NaLiCrF5 (P-1) was studied in r²SCAN, where its largest local spin magnetic moment μ_spin equals 2.870 Bohr magnetons.
Within PBEsol, Al1 B1 N2 (P3m1) is found to have an average electronic part of the relative permittivity of 4.876.
Ir1 Ni1 Pt2 Si4 (Pm) (-4.5% biaxial strain in the (001) plane, other dimensions held) was studied in PBE, where its DOS within ~0.2 eV of EF equals 0.228 states/eV per atom.
Within PBEsol, VNbN2 (P3m1) (at 10 GPa) is found to have a DOS within ~0.4 eV of EF of 0.535 states/eV per atom.
In5PAs4 (I-4) (-1% uniaxial strain along [100]) was studied in PBE, where its cell volume per atom equals 29.1 Å3/atom.
Within PET-OMat-S (machine-learned potential), Au1 Mn2 Zn1 (P4/mmm) is found to have a cell volume per atom of 15.3 Å3/atom.
As measured, Ba1 Ge1 Mg1 (anti-PbFCl type, P4/nmm) has a density of 4.56 g/cm³ (from cell volume, X-ray). Within PBEsol, Ba1 Ge1 Mg1 (F4̄3m) is found to have a calculated density of 4.083 g/cm^3, a mean nearest-neighbour distance of 3.139 angstrom, a cell length a of 7.250 angstrom and an average of the 4 shortest interatomic distances from the Ba site of 3.139 angstrom.
Within r²SCAN, Mg2ZnO3 (P-3m1) (-1.6% biaxial strain in the (0001) plane) is found to have an energy relative to the unstrained structure of 6.566 meV per atom and a ⟨σ∥⟩ (tension positive) of -6.730 GPa.
Mn2Fe2PdNi3 (P4mm) (-0.75% uniaxial strain along [001]) was studied in PBEsol, where its average transverse strain equals 0.292 %.
NaCd (Pmmn) (+2.4% uniaxial strain along [100], other dimensions held) was studied in MACE-MPA-0 (machine-learned potential) (remark: doubtful: it relaxed to a cell whose proportions differ from the given one's by over 8%), where its energy relative to the unstrained structure equals 0.877 meV per atom and its uniaxial stress (tension positive) equals 0.437 GPa.
Within PBE, Re1 S1 Se1 (R3m) is found to have a DOS within ~0.2 eV of EF of 0.683 states/eV per atom and an average Fermi velocity of 3.554 10⁵ m/s.
TaGe (P63/mmc) was studied in r²SCAN, where its DOS within ~0.2 eV of EF equals 0.777 states/eV per atom and its average Fermi velocity equals 4.418 10⁵ m/s.
Within GLLB-SC, Bi2 Ga1 In1 S6 (P6̄m2) (+3% uniaxial strain along [0001]) is found to have a calculated smallest valence-to-conduction band gap at the same k-point of 1.631 eV.
Experimentally, Li2Si2O5 (Ccc2) has a volume of 11.23 Å³/atom (293 K, diffraction). lithium disilicate (Li₂Si₂O₅) (Ccc2) was studied in PBE, where its cell volume per atom equals 11.7 Å3/atom.
Fe9PtPd2 (Cmmm) (+3.6% shear strain between [100] and [010]) was studied in PBEsol, where its mean nearest-neighbour distance equals 2.573 angstrom, its shortest Pt–X distance (X in the first shell) equals 2.581 angstrom and its maximum distance from Pt to its first-shell neighbors equals 2.627 angstrom.
Al2 Ga1 In1 O6 (Cm) (+2.25% shear strain between [001] and [010]) was studied in r²SCAN (remark: doubtful), where its directionally averaged hole effective mass (harmonic mean) equals 3.242 mₑ.